Simulation summary

GGA-PBE predicts that RuNi2AgAl4 (R-3m, #166) (+3.6% biaxial (0001) strain at constant perpendicular cell length) has a mean NN distance of 2.538 Å, a minimum first-shell distance around Al of 2.490 Å and a distance from aluminum to the furthest atom in its first coordination sphere of 3.175 Å.

PET-OMat-S (machine-learned potential) gives OsCo (Pm-3m) (remark: doubtful: the cell is unstable against strain in DFT) a C11 of 250.0 GPa, a C12 of 311.4 GPa and a C44 of 210.9 GPa.

MACE-MPA-0+D3(BJ) (machine-learned potential) gives GaAl2BP4 (Pm, #6) a volume per atom of 18 Å3/atom.

optB88-vdW predicts that zinc-blende Si0.5Ge0.5 (F-43m, #216) has a bulk modulus B of 71 GPa.

GGA-PBEsol predicts that Al3P2As (P3m1, #156) has a directionally averaged hole effective mass (harmonic mean) of 0.307 m_0, an isotropic shear modulus μ (Hill approximation) of 43.63 GPa, a Hill Young's modulus E_H of 111.1 GPa, a C11 of 148.7 GPa and a C12 of 52.95 GPa.

As measured, CuInO2 (R-3m) has a highest zone-centre phonon of 678 cm⁻¹ (3-layer polytype, powder, Raman). PET-OMat-S (machine-learned potential) gives delafossite copper indium oxide (remark: without LO-TO splitting) a highest-frequency Γ mode without LO–TO splitting of 627 cm⁻¹.

rVV10 gives W2Mo2Te5SSe2 (Cm, #8) (biaxial ε_∥ = -2.4%, (100) plane) a calculated energy gap of 0.7 eV.

revTPSS predicts that SrIn2 (P63/mmc) has a DOS within ~0.2 eV of E_F of 0.173 states/eV per atom.

GGA-PBE gives HfZr2GeO8 (P-4m2) a calculated E_g (direct) of 1.006 eV.

PBE0@PBE gives Si3GeN4SeO (P1, #1) (biaxial ε_∥ = +1.5%, (100) plane) a calculated energy gap of 5.6 eV.

PET-OMat-S (machine-learned potential) predicts that ZrVHg (I4mm) (remark: without LO-TO splitting) has a highest-frequency Γ mode without LO–TO splitting of 227 cm⁻¹.

PBE+D3(BJ) predicts that ZrTe2 (zirconium(IV) telluride) (P-3m1, #164) (biaxial ε_∥ = -0.75%, (0001) plane) has a perpendicular strain ε_⊥ along the (0001) normal of 0.387 %.

GGA-PBEsol gives Cu2CdSnO4 (C2/m) (-3.6% biaxial strain in the (100) plane) a distance from tin to the furthest atom in its first coordination sphere of 2.102 Å and a perpendicular strain ε_⊥ along the (100) normal of 2.232 %.

LDA (VWN) gives LaPtBi (lanthanum platinum bismuthide) (F-43m, #216) (using the LuPtBi cell parameters) a calculated energy gap of 0.0 eV.

r²SCAN+rVV10 predicts that As4S3Te3 (C2/m) has a crystal density of 5.183 g/cm³, a mean NN distance of 2.572 Å, a unit-cell edge length a of 19.96 Å, a unit cell dimension b of 3.842 Å, a cell length c of 6.523 Å and a conventional unit-cell parameter β of 94.36 °.

GGA-PBEsol predicts that MnFe2Ni9 (P4/mmm, #123) (biaxial ε_∥ = -0.5%, (001) plane) has a volume per atom of 11 Å3/atom.

PW91 gives a sheet of CuAlTe2 (+6% uniaxial strain in its plane, at right angles to a shortest lattice vector) an ionization potential (IP) of 4.6 eV.

GGA-PBEsol gives KLaZr2O6 (Pmm2, #25) (remark: doubtful) a directionally averaged hole effective mass (harmonic mean) of 2.077 m_0.

GGA-PBEsol predicts that Zn2SSe (P3m1) (P3m1 order with 12% unlike pairs) has a formation energy of -0.7 eV per atom.

GGA-PBEsol gives Pt2Ni2GeSi3 (Pm) (+1.6% biaxial strain in the (001) plane) a DOS within ~0.2 eV of E_F of 0.295 states/eV per atom, an elastic strain energy of 5.564 meV atom⁻¹ and a half-trace of the in-plane stress tensor (compression negative) of 4.193 GPa.

GFN1-xTB (tight binding) predicts that Ge3Si11 (R3m, #160) has a conduction-band effective mass of 0.34 m_0.

GGA-PBEsol gives LaRe2SiC (Cmcm, #63) a DOS within ~0.2 eV of E_F of 0.491 states/eV per atom.

GGA-PBEsol gives Ga2NAs (Pm, #6) a unit-cell edge length a of 6.202 Å, a unit cell dimension b of 3.575 Å, a cell length c of 11.92 Å, a crystal density of 5.741 g/cm³, a mean NN distance of 2.105 Å and a conventional unit-cell parameter β of 90.14 °.

PET-OMat-S (machine-learned potential) gives Mg2AsBr (R3m, #160) (P = 6 GPa) a lowest optical phonon frequency at Γ (imaginary shown as negative) of 50.65 cm⁻¹.

GGA-PBE gives TaVN2 (P-6) (-0.75% uniaxial strain along [1-100]) a unit-cell edge length a of 5.060 Å, a cell length c of 5.647 Å, a crystal density of 10.29 g/cm³, a mean NN distance of 2.014 Å, a minimum first-shell distance around V of 1.923 Å and a distance from vanadium to the furthest atom in its first coordination sphere of 2.092 Å.

PBE+U predicts that Pd3Fe2PtO8 (P-1, #2) has a formation energy of -1.0 eV per atom.

r²SCAN gives Ir2B3 (C2/m) (+1.5% uniaxial strain along [001], other dimensions held) a mean NN distance of 2.012 Å, a minimum first-shell distance around B of 1.801 Å and a distance from boron to the furthest atom in its first coordination sphere of 2.263 Å.

PET-OMat-S (machine-learned potential) predicts that W2MoCrN4 (Cm) (+1.5% biaxial strain in the (100) plane) has a volume per atom of 10 Å3/atom.

SevenNet-0 (machine-learned potential) predicts that InGa3AlAs5 (Imm2, #44) has a formation energy of -0.3 eV per atom.

SevenNet-0 (machine-learned potential) gives Mg6Zn2Te7Se (Imm2) (-1.5% biaxial strain in the (001) plane) a volume per atom of 26 Å3/atom.

rev-vdW-DF2 predicts that AlBN2 (Pmm2, #25) has a volume per atom of 11 Å3/atom.

GGA-PBE gives B2 TiZn (Pm-3m) (remark: without LO-TO splitting) a highest-frequency Γ mode without LO–TO splitting of 221 cm⁻¹.